{"formula": "RbGdCdSe3", "sg": "Cmcm", "xc": "r2SCAN+rVV10", "formation energy [eV/atom]": -1.56}
{"formula": "ZrFe4Al8", "sg": "I4/mmm, No. 139", "xc": "r2SCAN meta-GGA", "formation energy [eV/atom]": -0.38}
{"formula": "CrRuTe3", "sg": "P-6m2, No. 187", "xc": "r2SCAN+rVV10", "formation energy [eV/atom]": -0.25}
{"formula": "TiGeMoO6", "sg": "Cmmm, No. 65", "xc": "r2SCAN+U", "formation energy [eV/atom]": -2.39}
{"formula": "ZnWO4", "sg": "P2/c, No. 13", "experiment": "formation enthalpy = -1231 kJ/mol (298 K, Kubaschewski's thermochemical tables)", "xc": "B3LYP", "formation energy [eV/atom]": -2.12}
{"formula": "TiVO4", "sg": "C2/m, No. 12", "xc": "r2SCAN+U", "formation energy [eV/atom]": -2.88}
{"formula": "Li2BeCl4", "sg": "Pmn21, No. 31", "experiment": "Li2BeCl4 (phase not stated): formation enthalpy = -1320 kJ/mol (298 K)", "xc": "r2SCAN0", "formation energy [eV/atom]": -1.93}
{"formula": "1T-PdTe2", "experiment": "formation enthalpy = -0.2617 eV/atom (298.15 K, solution calorimetry)", "xc": "GGA-PBEsol", "formation energy [eV/atom]": -0.37}
{"formula": "LaThN", "sg": "P4/nmm, No. 129", "xc": "r2SCAN+rVV10", "formation energy [eV/atom]": -1.12}
{"formula": "NiMo2O4", "sg": "Cc, No. 9", "xc": "r2SCAN+U", "formation energy [eV/atom]": -1.66}
{"formula": "TiSi2N4", "sg": "Pnma, No. 62", "xc": "r2SCAN meta-GGA", "formation energy [eV/atom]": -1.33}
{"formula": "LuCu7O12", "sg": "Im-3", "xc": "r2SCAN+U", "formation energy [eV/atom]": -0.94}
{"formula": "CuCo2O3", "sg": "P63mc, No. 186", "xc": "r2SCAN+U", "formation energy [eV/atom]": -1.05}
{"formula": "Hg2ZnO3", "sg": "Cc, No. 9", "xc": "r2SCAN+rVV10", "formation energy [eV/atom]": -0.80}
{"formula": "Yb2Si2O7", "sg": "C2/m", "xc": "r2SCAN meta-GGA", "formation energy [eV/atom]": -3.30}
{"formula": "Au2SbI", "sg": "C2/m, No. 12", "xc": "r2SCAN meta-GGA", "formation energy [eV/atom]": -0.08}
{"formula": "CdAlGeAs3", "sg": "Cc, No. 9", "xc": "r2SCAN+rVV10", "formation energy [eV/atom]": -0.26}
{"formula": "Mn2Ga2Sn3Si2", "sg": "I4/mmm, No. 139", "xc": "r2SCAN meta-GGA", "formation energy [eV/atom]": -0.02}
{"formula": "YHf3N3", "sg": "R-3m, No. 166", "xc": "r2SCAN meta-GGA", "formation energy [eV/atom]": -1.70}
{"formula": "AgTiO3", "sg": "Cmmm, No. 65", "xc": "HSE06 hybrid DFT", "formation energy [eV/atom]": -1.77}
{"formula": "YGe3N5", "sg": "C2", "xc": "r2SCAN meta-GGA", "formation energy [eV/atom]": -0.50}
{"formula": "Fe3B4", "sg": "Immm, No. 71", "xc": "r2SCAN meta-GGA", "formation energy [eV/atom]": -0.15}
{"formula": "Ti4B2N", "sg": "Pmn21, No. 31", "xc": "r2SCAN meta-GGA", "formation energy [eV/atom]": -1.12}
{"formula": "Li5MgAl3TiF20", "sg": "Cmm2, No. 35", "xc": "r2SCAN meta-GGA", "formation energy [eV/atom]": -3.63}